Computed values

* CoNiTe2 (P-3m1), at 20 GPa: CHGNet 0.3.0 (machine-learned potential) (remark: without LO-TO splitting) highest zone-center phonon frequency 236 cm⁻¹
* Li2HfMoO6 (R-3): DFT-LDA (remark: without LO-TO splitting) highest zone-center phonon frequency 884 cm⁻¹
* Pb2ScVO6 (Amm2): DFT (PBEsol) (remark: without LO-TO splitting) highest zone-center phonon frequency 814 cm⁻¹
* ordered Cd₀.₇₅Hg₀.₂₅S (P3m1, trigonal): PET-OMAD-S (machine-learned potential) (remark: without LO-TO splitting) highest zone-center phonon frequency 292 cm⁻¹
* ordered In₀.₅Ga₀.₅As₀.₅Sb₀.₅ (Pmm2, orthorhombic), biaxial ε∥ = -3%, (001) plane: DFT (PBEsol) (remark: without LO-TO splitting) highest zone-center phonon frequency 234 cm⁻¹
* Cs2NaSbCl6 double perovskite (Fm-3m): DFT (PBEsol) (remark: without LO-TO splitting) highest zone-center phonon frequency 275 cm⁻¹
* TaSi (Cmmm): PET-MAD-S 1.6 (machine-learned potential) (remark: without LO-TO splitting) highest zone-center phonon frequency 397 cm⁻¹
* B2 CoSi, constrained to the CoAl lattice: PET-OMat-S (machine-learned potential) (remark: without LO-TO splitting) highest zone-center phonon frequency 213 cm⁻¹ [experiment: unstrained CoSi (P213): highest zone-centre phonon 420 cm⁻¹ (single crystal, infrared reflectivity)]
* AgP₂BiTe₆, sheet: revPBE+D3(BJ) (remark: without LO-TO splitting) highest zone-center phonon frequency 352 cm⁻¹
* SbAs (R3m), +4.5% shear strain between [11-20] and [0001]: DFT-LDA (remark: without LO-TO splitting) highest zone-center phonon frequency 177 cm⁻¹
* ordered Cd₀.₅Zn₀.₅Se₀.₅Te₀.₅ (R3m, rhombohedral), (0001) in-plane biaxial strain of +1.6%, no out-of-plane cell relaxation: PET-MAD-S 1.6 (machine-learned potential) (remark: without LO-TO splitting) highest zone-center phonon frequency 195 cm⁻¹
* cubic SrTiO₃: r2SCAN meta-GGA (remark: without LO-TO splitting) highest zone-center phonon frequency 540 cm⁻¹ [experiment: highest zone-centre phonon 546.1 cm⁻¹ (cubic perovskite, single crystal, 300 K, FTIR reflectivity)]
* WC-type TaN: MACE-MPA-0 (machine-learned potential) (remark: without LO-TO splitting) highest zone-center phonon frequency 447 cm⁻¹
* MgMn₂O₄ (Fddd, orthorhombic): MACE-MPA-0 (machine-learned potential) (remark: doubtful; without LO-TO splitting) highest zone-center phonon frequency 598 cm⁻¹
* Co₃PdSi₄ (R3, rhombohedral): MACE-MPA-0 (machine-learned potential) (remark: without LO-TO splitting) highest zone-center phonon frequency 388 cm⁻¹
* SbNbC₂ (P6₃mc, hexagonal): PET-MAD-S 1.6 (machine-learned potential) (remark: doubtful: it relaxed to a cell whose proportions differ from the given one's by over 8%; without LO-TO splitting) highest zone-center phonon frequency 709 cm⁻¹
* ordered In₀.₅Ga₀.₅As (P3m1, trigonal), (0001) in-plane biaxial strain of +1.6%, no out-of-plane cell relaxation: r2SCAN meta-GGA (remark: without LO-TO splitting) highest zone-center phonon frequency 251 cm⁻¹
* Na₆CSe (P6̄m2, hexagonal): PET-MAD-S 1.6 (machine-learned potential) (remark: without LO-TO splitting) highest zone-center phonon frequency 321 cm⁻¹
* WMoSe2Te2 (P3m1), -2.4% uniaxial strain along [1-100]: optB88-vdW (remark: without LO-TO splitting) highest zone-center phonon frequency 308 cm⁻¹
* Na₃BiO₄ (Cmmm, orthorhombic): DFT (PBE) (remark: doubtful: the result may have an error that comes from the set-up or the analysis; without LO-TO splitting) highest zone-center phonon frequency 527 cm⁻¹
* Na3ScCl6 (P21/c), -2.4% biaxial strain in the (001) plane, other dimensions held: DFT (PBE) (remark: without LO-TO splitting) highest zone-center phonon frequency 317 cm⁻¹
* RbInZr₂O₆ (I4̄2m, tetragonal), 6 GPa: MACE-MPA-0+D3(BJ) (machine-learned potential) (remark: without LO-TO splitting) highest zone-center phonon frequency 779 cm⁻¹
* α-quartz SiO2 (P3121), -1.2% biaxial strain in the (0001) plane: DFT (PBEsol) (remark: without LO-TO splitting) highest zone-center phonon frequency 1137 cm⁻¹ [experiment: unstrained SiO2 (P3221): highest zone-centre phonon 1157 cm⁻¹ (1.5 K, infrared reflectivity fit)]
* CsCl-type LaHg: r2SCAN meta-GGA (remark: without LO-TO splitting) highest zone-center phonon frequency 75 cm⁻¹